Calculated properties

Within HSE06+D3, C6H12 (P2_1/c) (at 1 GPa) is found to have a unit-cell edge length a of 5.122 Å, a b of 10.75 Å, a c-axis lattice parameter of 9.908 Å, a ρ_calc of 1.111 g/cm³, a mean nearest-neighbor separation of 1.091 Å and a minimum first-shell distance around C of 1.089 Å. As measured, C6H12 (P21/c) has a = 5.393 Å (single crystal, 110 K, single-crystal X-ray diffraction, on the paper's own axes).
Within WC, Ca4Sn2S3O5 (Pm) (under biaxial strain of +0.5% in the (001) plane) is found to have a calculated band gap of 0.70 eV.
α-tellurium dioxide was studied in DD-RSH-CAM, where its calculated band gap equals 4.76 eV. In experiments on it, the band gap is 3.58 eV (powder, 295 K, diffuse reflectance).
ordered Ta0.5Nb0.5P (Pc) was studied in PBEsol+DMFT, where its largest lasting magnetic moment of any d shell in the paramagnetic regime equals 0.072 Bohr magnetons, its largest unscreened (instantaneous) d-shell local moment equals 1.713 Bohr magnetons and its quasiparticle mass enhancement equals 1.042.
AgCd2AlSe4 (Cm) (-3% [100] uniaxial strain) was studied in HSE06, where its calculated direct band gap equals 1.282 eV, its elastic strain energy equals 3.555 meV/atom and its stress along the uniaxial loading direction (positive for tension) equals -1.312 GPa.
Within HSE06, Lu2Cu2SrPbS6 (Amm2) (-0.75% uniaxial strain along [100]) is found to have a calculated band gap of 2.59 eV.
Within HSE06, ordered Cd0.5Zn0.5Se (Pna2_1) is found to have a formation energy of -0.81 eV per atom.
Hf3ZrO2Te2 (P3m1) (on the lattice of Hf3ZrC2Te2) was studied in MACE-MPA-0 (machine-learned potential), where its single-crystal elastic constant C44 equals 72.45 GPa, its isotropic Poisson ratio (VRH) equals 0.342, its speed of sound (longitudinal, polycrystalline) equals 4.416 km s⁻¹, its transverse acoustic velocity v_T in polycrystalline form equals 2.164 km s⁻¹ and its elastic Debye temperature θ_D equals 278.4 K.